DFT results

RbMg4Sb3 (space group P4/mmm) by r2SCAN+rVV10 -> net spin moment 0.00 μB/atom
rhombohedral Ta₂SiTe₂ (space group R3m), wavelength: 633, thickness: 10 by PBEsol, for the best-conducting or the mean polarisation (remark: above a zero of ε1 at 0.56 eV that is too damped to count) -> lowest plasmon energy (best-conducting or mean polarization) 18.95 eV
cubic Rb₃NbS₄ (space group I4̄3m) by r2SCAN+D3 -> net spin moment 0.00 μB/atom
tetragonal ZrCdIn₂ (space group P4/mmm) by DFT-PBEsol -> mass density 8.58 g cm⁻³, N(E_F) 0.30 per eV per atom
monoclinic Ba₂SrNbO₅(OH) (space group Cm) by DFT (r2SCAN) -> mass density 5.47 g cm⁻³, decomposition energy (negative if stable) 27 meV atom⁻¹, cohesive energy 5.74 eV atom⁻¹
BaTeO3 (space group Ama2) by DFT (r2SCAN) -> computed direct band gap 2.93 eV [measured: BaTeO3 (P21/m): smallest direct gap = 3.8 eV (powder, diffuse reflectance)]
Zr₂CSe MAX phase by DFT (r2SCAN) -> net spin moment 0.00 μB/atom
YbBeSi (space group P63/mmc) by BEEF-vdW -> formation energy from the elements -0.40 eV atom⁻¹
rock salt LiBr by DFT (r2SCAN) -> incompressibility 28 GPa [measured: bulk modulus = 24.3 GPa (piston volume)]
orthorhombic Sr₂CdSbP (space group Cmc2₁) by r2SCAN, of the electrons alone, at long wavelengths -> birefringence Δn 0.009, optical refractive index 3.040
cubic K₆SrO₄ (space group P4̄3m) by DFT (r2SCAN) -> formation energy from the elements -1.40 eV atom⁻¹
half-Heusler TiCoSb by DFT (r2SCAN) -> mass density 7.57 g cm⁻³, decomposition energy (negative if stable) -280 meV atom⁻¹, cohesive energy 4.64 eV atom⁻¹